Computed values

With HSE06@PBE, we obtain for the (101) facet of Hf$_{2}$N$_{2}$O (I4/mmm) (7.4-Å-thick slab) an ionization energy of 5.79 eV.

Calculations on the (11-20) surface of AgCd (P-6m2) (6.0 Å film) with DFT (PBE) (remark: doubtful) yield a density of states within about 0.2 eV of the Fermi level of 0.334 states/eV per atom.

Calculations on Bi2Te3-type In2Te3 (R-3m) with DFT-LDA yield a volume of 28.7 Å³/atom. Measurements on In2Te3 (F-43m) find a volume of 35.18 Å³/atom (diffraction).

Calculations on a neutral Pb-on-Si antisite (Pb$_\text{Si}$) in PbSiGe$_{2}$ (Pmn2$_{1}$) (32-atom simulation cell, with respect to the elemental phases) with DFT (PBE) yield a defect formation energy of 0.53 eV.

With rev-vdW-DF2, we obtain for a neutral O vacancy in CrOBr (Pmmn) (24-atom cell, from the pure elements) a defect formation energy of 4.94 eV.

Calculations on a (110) slab of FeCo (about 8 Å thick, with aluminum in place of the outermost iron) with DFT (PBE) yield a density of states within about 0.2 eV of the Fermi level of 0.552 states/eV per atom, a spin polarisation near the Fermi level of -15.85 % and a largest spin moment on one atom of 2.713 μB.

With DFT (PBE), we obtain for Ga replacing Si (Ga$_\text{Si}$) (site 2 of 2) in SnGe$_{2}$Si$_{3}$N$_{8}$ (C2) (1 of 6 replaced) a net spin moment of the cell of 0.999 μB and a largest spin moment on one atom of 0.166 μB.

With PET-OMAD-S (machine-learned potential), we obtain for a neutral In vacancy (V$_\text{In}$) (next to 6 Au, 1 Hf, 2 In and 3 Zr) in In$_{6}$Au$_{6}$Zr$_{3}$Hf (Fmm2) (32-atom simulation cell, with respect to the elemental phases) a defect formation energy of 1.50 eV.

Calculations on an atomically thin sheet of gallium selenide with DFT-LDA yield an ionization energy of 5.84 eV.

Calculations on PbHfZr$_{2}$Ba$_{4}$O$_{12}$ (I4/mmm) with mBJ (remark: doubtful) yield a hole mass (harmonic mean over directions) of 2.071 m_e.

Calculations on the (100) facet of PtBaSi$_{3}$ (I4mm) (4.4-Å-thick slab) with r2SCAN meta-GGA (remark: doubtful) yield a density of states within about 0.2 eV of the Fermi level of 0.504 states/eV per atom.

Calculations on In4Se3S (Cm) with PBE+D3 (remark: doubtful: it includes the strain energy of another functional's geometry) yield an energy of formation of -0.56 eV/atom.

With DFT-LDA, we obtain for the (001) facet of calcium molybdate (I4$_{1}$/a) (8.3-Å-thick slab) an electron affinity of 4.30 eV.

With DFT (PBEsol), we obtain for the (010) facet of zinc germanium nitride (P2$_{1}$/c) (6.4-Å-thick slab) an electron affinity of 4.29 eV.

With HSEsol, we obtain for an atomically thin sheet of GeCr$_{2}$SiSe$_{6}$ (R3) (layer count 2) (remark: doubtful) an electron affinity of 4.74 eV.

Calculations on N substituting for O (site 5 of 5) in Ba4Zr2HfTiO12 (I4mm) (8.33% N) with r2SCAN meta-GGA (remark: doubtful) yield a largest spin moment on one atom of 0.534 μB.

With vdW-DF-C09, we obtain for Ag replacing Li (Ag$_\text{Li}$) (site 1 of 2) in AlCuLi$_{6}$ (P$\bar{6}$m2) (8.33% Ag-doped) a density of states within about 0.4 eV of the Fermi level of 0.363 states/eV per atom.

Calculations on wurtzite InAs (P63mc) with PET-MAD-S 1.6 (machine-learned potential) yield an energy of formation of -0.37 eV/atom. In the lab, InAs (F-43m) shows a formation enthalpy of -60 kJ/mol, or -0.31 eV/atom (298 K, thermochemical tables).

With r2SCAN+rVV10, we obtain for the (11$\bar{2}$0) facet of PtRu (P$\bar{6}$m2) (5.5-Å-thick slab) (remark: doubtful: it includes the strain energy of another functional's geometry) a surface energy of 2.84 J/m2.

Calculations on the (100) facet of ordered Zr$_{0.5}$Ti$_{0.5}$O$_{2}$ (C2/m) (6.1-Å-thick slab) with SevenNet-l3i5 (machine-learned potential) yield a surface energy of 0.49 J/m2.

With DFT (PBE), we obtain for the (0001) facet of corundum (alumina) (6.5-Å-thick slab) an electron affinity of 1.93 eV. Measurements on Al2O3 (amorphous) find an electron affinity of 3 eV.

Calculations on In substituting for Sn in SnGe (F-43m) (6.25% In) with r2SCAN meta-GGA (remark: doubtful) yield a density of states within about 0.4 eV of the Fermi level of 0.114 states/eV per atom.

Calculations on Sc3InSi4O14 (C2) with DFT (PBEsol) yield a density of 3.797 g/cm³, a mean distance to the nearest neighbour of 1.718 Å, a lattice constant a of 10.22 Å, a lattice constant b of 8.541 Å, a lattice constant c of 6.529 Å and a β of the conventional cell of 115.9 °.

With DFT (PBEsol), we obtain for the (001) facet of Nb$_{2}$TaCN$_{2}$ (Immm) (9.4-Å-thick slab) a mean distance to the nearest neighbour of 2.122 Å, a distance between the film's outermost nuclei of 7.702 Å and a shortest distance between two atoms of 2.064 Å.

With DFT (PBE), we obtain for a neutral Ge-on-Si antisite in Ge2Si (Imma) (30-atom cell, Ge-rich) (remark: doubtful: it includes the strain energy of another functional's geometry) a defect formation energy of 0.12 eV.

Calculations on O replacing N (O$_\text{N}$) (next to 4 Ta and 2 W) in WTaN$_{2}$ (Pmm2) (25% O-doped) with DFT (PBEsol) yield a density of states within about 0.4 eV of the Fermi level of 0.516 states/eV per atom.

Calculations on CdCaC$_{2}$O$_{6}$ (R$\bar{3}$) with DFT (PBE) (remark: doubtful: it includes the strain energy of another functional's geometry) yield an energy of mixing from CaCO3 and CdCO3 in the R-3c structure of -0.808 meV/atom.

With PET-OMat-S+D3(BJ) (machine-learned potential), we obtain for Br replacing Te (Br$_\text{Te}$) in ordered MgTe$_{0.5}$Se$_{0.5}$ (P$\bar{4}$m2) (1 of 8 replaced) a substitution energy of -0.22 eV.

Calculations on the (001) facet of orthorhombic manganese phosphide (11.7-Å-thick slab) with DFT (PBE) yield a work function of 4.92 eV.

With HSE06@PBE, we obtain for a neutral Se-on-S antisite (Se$_\text{S}$) (site 1 of 3) in ordered GaSe$_{0.25}$S$_{0.75}$ (P3m1) (supercell size: 32 atoms) a computed widest gap near the Fermi level of 2.071 eV and a computed gap between filled and empty levels of 2.071 eV.

Calculations on Bi substituting for Ge (site 3 of 3) in Ge3Si (C2/m) (8.33% Bi) with DFT (PBEsol) yield a computed gap between filled and empty levels of 0.000 eV.

Calculations on GaScY$_{2}$N$_{4}$ (R3m) with r2SCAN meta-GGA yield an energy of formation of -1.48 eV/atom.